Calculated properties

[HSE06 hybrid DFT] CaAgGeSi2 in I4mm: calculated E_g = 0.00 eV
[HISS] SrZrO3 in Imma: calculated E_g = 5.99 eV
[HSE06 hybrid DFT] BaAl2Se2Te2 in Cccm, -2% axial strain in the [100] direction: calculated E_g = 2.95 eV
[r2SCAN meta-GGA] Mg3Zn4S5Se2 in R3m, +1.2% shear strain between [0001] and [11-20]: calculated E_g = 2.45 eV
[rMS-RPBEl] Mg3ZnCd in Imm2, at 1.5 GPa: calculated E_g = 0.00 eV
[B1WC] CuPt-ordered Ga0.5Al0.5As in R3m: calculated E_g = 1.71 eV
[HSE06 hybrid DFT] orthorhombic AgAlO2: calculated E_g = 2.39 eV; vs expt.: band gap 2.83 eV
[QSGW] MgSc2HfO6 in R-3: calculated E_g = 8.19 eV